Computed values

Pd (Fm-3m), (001) biaxial strain, ε = -1% | GFN1-xTB (tight binding) | volume: 15.8 Å³ per atom [experimental value: unstrained Pd (Fm-3m): volume 14.71 Å³/atom (diffraction)]
wurtzite ZnS (P63mc) | PBEsol | shear modulus (Hill average): 33.78 GPa | Young's modulus (Hill average): 88.65 GPa | elastic constant C11: 126.4 GPa | elastic constant C12: 59.89 GPa | elastic constant C13: 46.74 GPa [experimental value: shear modulus 33.3 GPa (single crystal), Young's modulus 87.3 GPa (single crystal), C11 122 GPa (single crystal, ultrasonic), C12 59 GPa (single crystal, ultrasonic), C13 45 GPa (single crystal, ultrasonic)]
Ni3Pb2Se2 (R-3m), fixed Ni3Pb2S2 cell | LDA | density of states within about 0.2 eV of the Fermi level: 0.603 states/eV per atom
MoNZr (P3m1) | r2SCAN | bulk modulus: 221 GPa
NaTl-type LiZn | PBE | density of states within about 0.2 eV of the Fermi level: 0.302 states/eV per atom | mean Fermi velocity: 10.34 10⁵ m/s
AgAl5MoW (P4/mmm) | EAM (force field) | volume: 17.0 Å³ per atom
Li2PdH2 (I4/mmm) | r2SCAN | volume: 9.8 Å³ per atom
rock-salt PbSe (Fm-3m), uniaxial strain ∥ [001]: +1.5% | GW (G0W0 from PBEsol) | calculated band gap: 0.62 eV [experimental value: unstrained PbSe (Fm-3m): band gap 0.27 eV (approximate)]